r2SCAN+rVV10 gives ZnBeP2Se6 (R3) an enthalpy of formation of -0.34 eV atom⁻¹. r2SCAN predicts that TlSCN (#57) has an enthalpy of formation of -0.01 eV atom⁻¹. As measured, TlSCN (Pbcm) has a formation enthalpy of 6.8 kcal/mol (single crystal, 298 K). PBEsol predicts that ZnCa (#63) has an enthalpy of formation of -0.22 eV atom⁻¹. r2SCAN gives IrRuB4 (#25) a magnetic moment of 0.00 μ_B/atom. derived from HSE06 and from r2SCAN's bands fitted to HSE06's (with spin-orbit coupling) predicts that Cd3AgLuSe5 (#156) (temperature: 300, bands: hse06, carriers: electrons, doping: 19) has a calculated fundamental gap including spin–orbit effects of 1.44 eV. r2SCAN gives Rh4Ba3 (#71) a magnetic moment of 0.00 μ_B/atom. HSE06 gives Cs2RbCl3F12 (C2/m) a V/N of 19.8 A^3/atom. r2SCAN predicts that Pb2K2S3 (#199) has a V/N of 32.1 A^3/atom. r2SCAN, of the electrons alone, at long wavelengths gives SnCdLi2S4 (#121) a refraction index of 2.164 and a n_max − n_min of 0.088. r2SCAN gives Ni2Po2I (#166) a V/N of 24.4 A^3/atom. r2SCAN gives BiPO4 (#11) a bulk modulus K of 61 GPa. Experimentally, BiPO4 (monazite-type monoclinic (phase II), P21/c) has a bulk modulus of 101 GPa (300 K, high-pressure powder XRD). r2SCAN predicts that Zn6SiO8 (Cm) has a m_e* of 0.29 m_e.